Simulation summary

## D1a WNi4
PET-OMat-S (machine-learned potential) results
volume: 11.7 Å³ per atom
expt.: volume = 11.67 Å³/atom (diffraction)

## Zn5STe4 [Cm], Sb substituting for Zn (next to 4 Te), 1 in 25
DFT-PBEsol results
net spin moment of the cell: 0.999 μB
largest spin moment on one atom: 0.333 μB

## WMoIrAg [Pmm2]
r2SCAN+SOC results
density of states within about 0.2 eV of the Fermi level: 0.740 states/eV per atom

## Na2SiTeO6 [R3], neutral v_Te, 40-site supercell
PBE0-1/3 results
calculated widest gap near the Fermi level: 4.006 eV
calculated gap between filled and empty levels: 4.006 eV
net spin moment of the cell: 6 μB
largest spin moment on one atom: 0.771 μB

## calcium metavanadate [C2/m], Ge_O (site 3 of 3), 1 out of 18
DFT-r2SCAN results
mean distance from the doped site to its nearest neighbour: 1.818 Å

## Nb4GaC2 [R-3m]
HSEsol results
density of states within about 0.4 eV of the Fermi level: 0.340 states/eV per atom

## HfZrSSe3 [Cm], nanosheet, thickness of 2 layers
r2SCAN+rVV10 results
remark: doubtful
electron affinity: 5.26 eV

## Hf3Zr2Ti2N7(001) [C2/m], film 13.9 angstroms in thickness
DFT-PBEsol results
density of states within about 0.2 eV of the Fermi level: 0.414 states/eV per atom

## HfZrAs2S2 [C2], neutral H_i, 30-site supercell
DFT-PBEsol results
density of states within about 0.4 eV of the Fermi level: 0.147 states/eV per atom

## 4Hb-tantalum disulphide [P6_3/mmc], Ni_Ta (site 1 of 2), x_Ni = 25%
r2SCAN+rVV10 results
lattice constant a: 3.333 Å
lattice constant c: 23.25 Å
mean distance from the doped site to its 6 nearest neighbours: 2.250 Å
change in volume per atom: -3.422 %

## RbNaCdO2(001) [C2/c], film 9.6 angstroms in thickness
DFT-HSE06 results
ionization energy: 4.13 eV

## HfPdZn4(101) [P4/mmm], film 11.5 angstroms in thickness
MS-PBEl results
remark: doubtful: it includes the strain energy of another functional's geometry
surface energy: 1.54 J/m²

## LaScO2S [Cmcm]
DFT-r2SCAN results
formation energy: -3.32 eV per atom

## TiSnPtS6 [R3], sheet, 1 layer
r2SCAN+D3(BJ) results
remark: doubtful
electron affinity: 5.67 eV

## rocksalt indium monoarsenide [Fm-3m], Sc_In, 1 out of 16
DFT-PBEsol results
remark: doubtful
substitution energy: -1.90 eV

## CaMgCu(110) [P2_1/c], film 8.3 angstroms in thickness
DFT (LDA) results
remark: doubtful: it includes the strain energy of another functional's geometry
surface energy: 0.94 J/m²

## LaZnRhGe2 [I-4m2]
DFT-r2SCAN results
density of states within about 0.2 eV of the Fermi level: 0.494 states/eV per atom

## Mn3Fe(100) [I4/mmm], film 8.7 angstroms in thickness
DFT-PBEsol results
remark: doubtful: the cells may differ in a second way, such as a distortion that only some of them made, so their differences needn't come from the stated change
work function: 4.75 eV

## Ca3TlN [Pm-3m], neutral Ca_Tl, 40-site supercell
DFT-HSE06 results
remark: doubtful
density of states within about 0.4 eV of the Fermi level: 0.466 states/eV per atom

## CrPtNi3(100) [C2/m], film 12.7 angstroms in thickness
DFT-HSE06 results
density of states within about 0.2 eV of the Fermi level: 0.709 states/eV per atom

## Ba4Ta2O9 [P63/m], Br substituting for O (4-fold site), 1 in 18
DFT-HSE06 results
calculated widest gap near the Fermi level: 3.465 eV
calculated gap between filled and empty levels: 1.769 eV
net spin moment of the cell: 1 μB

## CsAuSe3(001) [C2/c], film 3.5 angstroms in thickness
BLYP results
remark: doubtful: it includes the strain energy of another functional's geometry
surface energy: 0.07 J/m²

## Ruddlesden-Popper dibarium stannate [I4/mmm], C_O (next to 1 Sn), 1 out of 20
DFT-r2SCAN results
substitution energy: 7.80 eV

## TaW4Mo4 [I4/mmm]
DFT-PBEsol results
elastic constant C33: 516.5 GPa
elastic constant C44: 126.0 GPa
Poisson's ratio (Hill average): 0.293
longitudinal speed of sound in a polycrystal: 5.610 km/s
transverse speed of sound in a polycrystal: 3.034 km/s
elastic Debye temperature: 402.6 K